DFT results

formula & symmetry & case & theory & remark & highest Γ-point phonon frequency [cm⁻¹] & observed \\
\hline
chalcopyrite CdGeP2 & I-42d, No. 122 & - & SevenNet-l3i5 (machine-learned potential) & without LO-TO splitting & 319 & - \\
rhombohedral Pb2LaTaO6 & R-3, No. 148 & - & CAM-B3LYP & without LO-TO splitting & 782 & - \\
cubic MgHfPd2 & Fm-3m, No. 225 & - & PET-OMAD-S (machine-learned potential) & without LO-TO splitting & 265 & - \\
monoclinic Cs2AuAlH6 & Cm, No. 8 & with the lattice vectors of Cs2AuGaH6 & PET-OMat-S (machine-learned potential) & doubtful: it relaxed to a cell whose proportions differ from the given one's by over 8%; without LO-TO splitting & 2023 & - \\
orthorhombic Li4CuNCl2 & Immm, No. 71 & - & HSE & without LO-TO splitting & 788 & - \\
tetragonal ordered Sn0.5Si0.5As & I-42d, No. 122 & - & DFT-LDA & without LO-TO splitting & 396 & - \\
tetragonal AgCuCdSiTe4 & I-4, No. 82 & - & r²SCAN & without LO-TO splitting & 344 & - \\
trigonal SnBi4Se7 & P-3m1, No. 164 & - & r2SCAN+rVV10 & without LO-TO splitting & 181 & - \\
orthorhombic MoRh2 & Immm, No. 71 & - & HSE & without LO-TO splitting & 223 & - \\
tetragonal Co2PtAl3 & P4/mmm, No. 123 & - & r²SCAN & without LO-TO splitting & 393 & - \\
rhombohedral CdSnS3 & R-3, No. 148 & with the lattice vectors of ZnSnS3 & rVV10 & without LO-TO splitting & 340 & - \\
orthorhombic SrHfO3 & Cmcm, No. 63 & (010) in-plane biaxial strain of +3% & r²SCAN & without LO-TO splitting & 800 & - \\
orthorhombic NbRuIrCo & Pmmm, No. 47 & (001) in-plane biaxial strain of -1.6% & GGA-PBEsol & without LO-TO splitting & 225 & - \\
tetragonal BaLu3 & P4/mmm, No. 123 & - & PET-MAD-S 1.6 (machine-learned potential) & without LO-TO splitting & 112 & - \\
monoclinic ScInSe2O6F2 & Pm, No. 6 & - & SevenNet-0 (machine-learned potential) & without LO-TO splitting & 807 & - \\
hexagonal ordered Si0.5Sn0.5 & P63mc, No. 186 & +2% (0001) biaxial strain, out-of-plane dimension fixed & GGA-PBEsol & without LO-TO splitting & 330 & - \\
KHClI & Pm & at 2 GPa & GGA-PBEsol & without LO-TO splitting & 1194 & - \\
monoclinic Au2CdSiSeTe3 & Cm, No. 8 & with the lattice vectors of Ag2CdSiSeTe3 & SevenNet-l3i5 (machine-learned potential) & without LO-TO splitting & 332 & - \\
tetragonal Ir3ZnGa2 & P4/mmm, No. 123 & - & PET-OMat-S (machine-learned potential) & without LO-TO splitting & 243 & - \\
rhombohedral ordered InP0.5As0.5 & R3m, No. 160 & (0001) in-plane biaxial strain of +1% & PET-OMat-S (machine-learned potential) & without LO-TO splitting & 301 & - \\
3R-WS2 & - & under +3.6% shear between [11-20] and [1-100] & GFN1-xTB (tight binding) & without LO-TO splitting & 445 & WS2 (P63/mmc): highest zone-centre phonon 438 cm⁻¹ (at 300 K, by infrared reflectance, on a pressed pellet) \\
GaAs & - & - & r²SCAN & without LO-TO splitting & 265 & highest zone-centre phonon 267.5 cm⁻¹ (zone-centre TO phonon) \\
rhombohedral AgCuBr6 & R-3, No. 148 & - & SevenNet-l3i5 (machine-learned potential) & doubtful: it relaxed to a cell whose proportions differ from the given one's by over 8%; without LO-TO splitting & 191 & - \\
tetragonal SrMgMnPt2 & I-4m2, No. 119 & - & GGA-PBEsol & not the ground state; without LO-TO splitting & 284 & - \\